Computed values

| compound | symmetry | system | experiment | functional | remark | result |
|---|---|---|---|---|---|---|
| GeSiCSn | R3m | -2% uniaxial deformation along [0001] | - | LDA | - | density of states N(E) averaged over approximately E<sub>F</sub> ± 0.2 eV 0.024 states/eV per atom; E<sub>strained</sub> − E<sub>unstrained</sub> 5.264 meV/atom; tension-positive uniaxial stress -4.824 GPa |
| BaTiO3 | Amm2 | -1.5% uniaxial strain along [010] | unstrained BaTiO3 (Amm2): volume 12.85 Å³/atom (diffraction) | rigid-ion Morse (force field) | doubtful | cell volume per atom 12.7 Å^3/atom |
| Pb2SeTe | R-3m | - | PbSe0.5Te0.5 (alloy, Fm-3m): band gap 0.3 eV (300 K, optical gap) | PBE0@PBE | - | computed bandgap energy 1.32 eV |
| AgMoP<sub>2</sub>Se<sub>6</sub> | C2 | - | - | rev-vdW-DF2 | - | enthalpy of formation -0.10 eV per atom |
| CsSbF6 | R-3 | - | - | PBE0@PBE | - | computed bandgap energy 8.44 eV |
| Ti<sub>3</sub>Ni<sub>3</sub>Al<sub>2</sub> | Pm | - | - | MEAM (force field) | - | modulus of rigidity (Hill average) 62.42 GPa; polycrystalline Young's modulus (Hill) 163.5 GPa |
| Pt<sub>2</sub>PdTiSi<sub>4</sub> | Pm | fixed Pt<sub>2</sub>PdNiSi<sub>4</sub> cell | - | revPBE | - | density of states N(E) averaged over approximately E<sub>F</sub> ± 0.2 eV 0.539 states/eV per atom |
| Li<sub>3</sub>Bi | P6<sub>3</sub>/mmc | -0.8% uniaxial deformation along [0001] | - | PBE | - | strain averaged over the two transverse directions 0.018 % |
| GeSnN2 | R-3m | - | - | optB88-vdW | - | enthalpy of formation 0.51 eV per atom |
| AsBr2GeK | #187 | at 1.5 GPa | - | PBE | - | a-axis lattice constant 4.410 Å; cell length c 9.291 Å; calculated density 3.676 g/cc; average distance from each atom to its closest neighbor 2.747 Å; average distance from the Br site to its first coordination shell 2.728 Å |
| Ge9Si7 | Pm | +2.4% biaxial strain in the (100) plane | - | PBEsol | doubtful | E<sub>strained</sub> − E<sub>unstrained</sub> 13.20 meV/atom |
| Ag5CuSn2 | Pm | -0.5% uniaxial strain along [001] | - | PET-MAD-S 1.6 (machine-learned potential) | - | cell volume per atom 18.1 Å^3/atom |